Simulation summary

When monoclinic Ba3Ca2Si2N6 (C2/c) is calculated with r2SCAN, the V/N is 17.2 Å^3/atom.
We ran r2SCAN on monoclinic Mg5CdO6 (C2/m) and found that its V/N is 10.0 Å^3/atom.
We ran r2SCAN on La3TiAs5 (P63/mcm) and found that its V/N is 23.4 Å^3/atom.
We ran r2SCAN on Ti6C2N (P42/mnm) and found that its V/N is 12.8 Å^3/atom.
We ran r2SCAN on orthorhombic Ca2HfS4 (Cmmm) and found that its V/N is 24.9 Å^3/atom.
When CaVSiO5 (C2/c) is calculated with r2SCAN+U, the V/N is 11.2 Å^3/atom.
When orthorhombic Na2PdS2 (Cmc2_1) is calculated with r2SCAN, the V/N is 19.9 Å^3/atom.
We ran r2SCAN+U on rhombohedral MnSO3 (R-3) and found that its V/N is 12.9 Å^3/atom. As measured, it has a volume of 12.82 Å³/atom (diffraction).
We ran r2SCAN+rVV10 on orthorhombic CsYZnSe3 (Cmcm) and found that its V/N is 29.6 Å^3/atom. When CsYZnSe3 (Cmcm) is measured, the volume is 29.82 Å³/atom (153 K, diffraction).
We ran r2SCAN+rVV10 on monoclinic BiSe2 (C2/m) and found that its V/N is 27.9 Å^3/atom.
When triclinic C14H8Ag2N8 (P-1) is calculated with r2SCAN+rVV10, the V/N is 10.8 Å^3/atom. Experimentally, it has a volume of 11.72 Å³/atom (293 K, diffraction).
When trigonal AlGeO3 (P-31m) is calculated with r2SCAN, the V/N is 11.7 Å^3/atom.
We ran r2SCAN+U+rVV10 on In2Cr2F7 (Cmmm) and found that its V/N is 13.7 Å^3/atom.
When orthorhombic NaCaAsO4 (Pnma) is calculated with r2SCAN, the V/N is 14.2 Å^3/atom. Experiment gives it a volume of 14.32 Å³/atom (173 K, diffraction).
When monoclinic Sr2WO5 (C2/c) is calculated with r2SCAN, the V/N is 14.7 Å^3/atom.
When monoclinic InNb2O6 (C2/m) is calculated with r2SCAN, the V/N is 13.5 Å^3/atom.
We ran r2SCAN on cubic BaPtP (P2_13) and found that its V/N is 23.6 Å^3/atom.
When FeV(P2O7)2 (P1) is calculated with r2SCAN+U, the V/N is 12.8 Å^3/atom.
When LaYCu2O2Se2 (P4mm) is calculated with r2SCAN, the V/N is 17.3 Å^3/atom.
When LiScSi2O6 (C2/c) is calculated with r2SCAN, the V/N is 11.0 Å^3/atom. In experiments on it, the volume is 11.02 Å³/atom (diffraction).
When rhombohedral CaZrN2 (R-3m) is calculated with r2SCAN, the V/N is 13.3 Å^3/atom.
When szmikite (MnSO4·H2O) is calculated with r2SCAN+U, the V/N is 10.7 Å^3/atom. When it is measured, the volume is 10.59 Å³/atom (diffraction).
We ran r2SCAN+U on rhombohedral NiGeF6 (R-3) and found that its V/N is 11.5 Å^3/atom.
When rhombohedral Cu3TaTe3Se (R3m) is calculated with r2SCAN+rVV10, the V/N is 24.8 Å^3/atom.
We ran r2SCAN on PtIn8O8 (Fm-3m) and found that its V/N is 15.9 Å^3/atom.
When monoclinic NiTeO4 (P2_1/c) is calculated with r2SCAN+U, the V/N is 11.0 Å^3/atom.
When rhombohedral Ba3LaInO6 (R-3c) is calculated with r2SCAN, the V/N is 17.8 Å^3/atom.
We ran r2SCAN+U on rhombohedral Cs4CdNi3F12 (R-3m) and found that its V/N is 16.7 Å^3/atom. Experimentally, it has a volume of 16.70 Å³/atom (diffraction).
We ran r2SCAN on tetragonal Zr2CN (P4/mmm) and found that its V/N is 12.6 Å^3/atom.
We ran r2SCAN on cubic GaAl3P4 (P-43m) and found that its V/N is 20.5 Å^3/atom.
When AgInTe2 (P-4m2) is calculated with r2SCAN+rVV10, the V/N is 33.4 Å^3/atom. Experimentally, AgInTe2 (I-42d) has a volume of 33.02 Å³/atom (diffraction).
We ran r2SCAN+U on Mg6NiO8 (Fm-3m) and found that its V/N is 9.6 Å^3/atom.